Calculated properties

formula, symmetry, case, experiment, functional, remark, result
Pb4GeSe3Te2, Cm, on the lattice of Pb4SnSe3Te2, -, PBE, -, computed min. direct gap 0.481 eV
monoclinic ordered Ga2Sb0.5P1.5As, No. 8, -, -, PBEsol, -, ρ_calc 4.706 g cm⁻³; mean NN distance 2.410 Å; cell parameter a 12.75 Å; b 3.944 Å; c-axis length 10.34 Å; angle between the a and c axes of the conventional cell 119.1 deg
rhombohedral bismuth iron oxide (BiFeO3), No. 161, -, "ordered moment = 3.9 μB (for Fe, give or take 0.2, including the spin that spreads onto neighbouring oxygen, at 5 K, by inelastic neutron scattering, on a single crystal)", PBE, not the ground state, N(E) within ~0.2 eV of EF 0.598 states/eV per atom; degree of spin polarisation around EF -64.37 %; highest spin moment of any atom 2.816 Bohr magnetons
monoclinic NbW3Se6Te2, No. 6, -0.8% uniaxial strain parallel to [010], -, PBE+D3(BJ), -, cell parameter a 5.841 Å; b 3.345 Å; c-axis length 12.99 Å; ρ_calc 8.989 g cm⁻³; mean NN distance 2.572 Å; shortest Te nearest-neighbour distance 2.719 Å
alpha-GeTe, -, -, -, PET-MAD-S 1.6 (machine-learned potential), -, lowest zone-center optical phonon frequency (negative if imaginary) 111.8 cm⁻¹
orthorhombic RbCrOF3, No. 55, -, -, PBE+U, -, cell parameter a 8.823 Å; b 11.61 Å; c-axis length 3.943 Å
tetragonal intermetallic Mg2LiNi3In2, No. 115, -, -, MACE-MPA-0 (machine-learned potential), -, heat of formation -0.22 eV/atom
tetragonal vanadium titanium molybdenum silicide (VTi2MoSi8), No. 123, -, -, PET-OMat-S (machine-learned potential), -, Voigt–Reuss–Hill shear modulus 87.96 GPa; aggregate Young's modulus Y (VRH) 221.7 GPa; c11 203.6 GPa; c12 166.2 GPa; c13 90.79 GPa; c33 285.6 GPa